First-principles data

| Compound | Symmetry | System | Theory | Result | measured |
|---|---|---|---|---|---|
| BiNbTe4 | P21/m | - | vdW-DF-C09 | formation energy -0.17 eV/atom | - |
| 3R-CaSi₂ | - | (0001) biaxial strain, ε = +1.2% | PET-OMat-S (machine-learned potential) | volume 23.1 Å³/atom | unstrained CaSi2 (P-3m1): volume = 22.25 Å³/atom (diffraction) |
| orthorhombic Y₂ScAsN₄ | Pmm2, #25 | under 8 GPa pressure | PET-MAD-S 1.6 (machine-learned potential) | volume 12.8 Å³/atom | - |
| tetragonal TiRuO₄ | P4̄2₁m, #113 | +1% uniaxial strain parallel to [001] | r²SCAN | density of states within about 0.4 eV of the Fermi level 0.472 states/eV per atom | - |
| cubic Cs₄ZnCl₆ | Im3̄m, #229 | under 1.5 GPa pressure | GGA-PBEsol | theoretical band gap 4.01 eV | - |
| CoCu | P-6m2 | +2.25% biaxial strain in the (10-10) plane | GGA-PBEsol | density of states within about 0.2 eV of the Fermi level 1.018 states/eV per atom; mean Fermi velocity 3.166 10⁵ m/s; spin polarisation near the Fermi level -65.79 %; largest spin moment on one atom 1.611 μB; energy relative to the unstrained cell 9.488 meV/atom; mean in-plane stress, positive in tension 6.515 GPa | - |
| rhombohedral In₅Al₂P₂As₅ | R3m, #160 | - | GGA-PBEsol | volume 25.8 Å³/atom | - |
| In3AlSb4 | Pmmm | - | DFT-LDA | density of states within about 0.2 eV of the Fermi level 0.459 states/eV per atom | - |
| tetragonal MnO | I4̄m2, #119 | same cell size and shape as CoO | GGA-PBE | largest spin moment on one atom 3.910 μB | unstrained MnO (Fm-3m): ordered moment = 4.58 μB (for Mn) |
| tetragonal NbVO₄ | I4₁md, #109 | same cell size and shape as TiVO₄ | GGA-PBEsol | density of states within about 0.4 eV of the Fermi level 0.409 states/eV per atom; spin polarisation near the Fermi level 59.11 %; largest spin moment on one atom 1.541 μB | - |
| tetragonal SnSeN₂S | I4̄m2, #119 | - | GGA-PBEsol | volume 15.4 Å³/atom | - |
| MnPSe3 | R-3 | - | rSCAN | theoretical band gap 1.28 eV | band gap = 2.29 eV (295 K, optical transmission) |